First-principles data

According to PBEsol, MnPt2Al4 (R-3m) (remark: doubtful) has a magnetocrystalline anisotropy (positive for an easy axis) of -0.265 meV/atom and a magnetocrystalline anisotropy per volume (positive for an easy axis) of -2.868 MJ/m³. In experiments on Ga2S3 (Cc), the formation enthalpy is -122.8 kcal/mol, or -1.065 eV/atom (298 K). According to PET-OMat-S (machine-learned potential), hexagonal Ga2S3 (P61) has a formation energy of -0.67 eV/atom. When Fe3Ge (Pm-3m) is measured, the saturation moment per atom is 1.65 μB (cubic L1_2 (ε1), 0 K). According to LDA, Fe3Ge (Pm-3m) has a magnetic moment of 1.40 μB/atom. At the GW (G0W0@PBE) level, GeC (P3m1) shows a theoretical band gap of 2.55 eV. At the WC level, U2Nb (P6/mmm) shows a density of states within about 0.2 eV of the Fermi level of 1.611 states/eV per atom and a mean Fermi velocity of 2.257 10⁵ m/s. When PbHfO3 (perovskite, Pbam) is measured, the band gap is 3.4 eV (optical measurement). According to HSE06, PbHfO3 (R-3) (remark: doubtful: it relaxed to a cell whose proportions differ from the given one's by over 8%) has a theoretical band gap of 4.09 eV. According to PBEsol, CsCdAlP2 (C2/m) (remark: doubtful) has a hole mass (harmonic mean over directions) of 0.680 m_e. According to LDA, Li2CaZrAs4 (P4mm) (-0.75% biaxial strain in the (110) plane) has a density of states within about 0.2 eV of the Fermi level of 0.337 states/eV per atom. According to optB86b-vdW, TaTi2Cr4Mo (Pmmm) (remark: doubtful: it includes the strain energy of another functional's geometry) has a formation energy of 0.10 eV/atom. At the SevenNet-l3i5 (machine-learned potential) level, Be2Si2SbAs3 (C2) shows a formation energy of -0.12 eV/atom. According to r2SCAN, In4C3 (R-3m) has a density of states within about 0.2 eV of the Fermi level of 0.026 states/eV per atom. According to PET-MAD-S 1.6 (machine-learned potential), Zr3W3Ir2 (Pmm2) (remark: without LO-TO splitting) has a highest zone-center phonon of 296 cm-1. According to HSE06+D3, C2H5F6N2Bi (P21/c) (on the lattice of C2H5F6N2Sb) has an electron effective mass of 1.95 m_e. At the r2SCAN+D3(BJ) level, Ta5S8 (C2/m) shows a volume of 17.9 Å³/atom. According to vdW-DF-cx, Ti3Se5Te (R3) (remark: doubtful: it includes the strain energy of another functional's geometry) has a formation energy of -1.12 eV/atom. According to PBEsol, DyMoO4 (I41/amd) has a magnetic moment of 0.68 μB/atom. According to r2SCANh, ordered In0.75Ga0.25Sb (I-42m) (remark: doubtful: it includes the strain energy of another functional's geometry) has an energy relative to the P-4m2 order of -5.033 meV/atom. At the PBEsol level, CuMoO4 (Cmcm) (+2.4% uniaxial strain along [100]) shows a largest spin moment on one atom of 0.609 μB, an energy relative to the unstrained cell of 3.497 meV/atom and a uniaxial stress, positive in tension of 3.747 GPa. At the MACE-MPA-0 (machine-learned potential) level, Ba2LuWO6 (P4/mmm) (remark: without LO-TO splitting) shows a highest zone-center phonon of 744 cm-1. Experimentally, CuAlS2 (I-42d) has a volume of 18.38 Å³/atom (diffraction). According to PBEsol+U, CuAlS2 (R-3m) has a volume of 18.3 Å³/atom. At the MGGAC level, β-KrF2 shows a hole mass (harmonic mean over directions) of 2.622 m_e. According to r2SCAN, In2Ga2GeO8 (C2/m) (-3% biaxial strain in the (001) plane) has a lattice constant a of 12.57 Å, a lattice constant b of 3.058 Å, a lattice constant c of 9.910 Å, a density of 6.028 g/cm³, a mean distance to the nearest neighbour of 1.873 Å and a shortest distance from Ga to its first shell of neighbours of 1.829 Å. According to HSE06, Sc4AsSe3 (Cmmm) (+3% uniaxial strain along [010]) has a theoretical band gap of 0.00 eV. At the OFR2 level, RbPbRhF6 (F-43m) (at 4 GPa) shows a volume of 13.5 Å³/atom.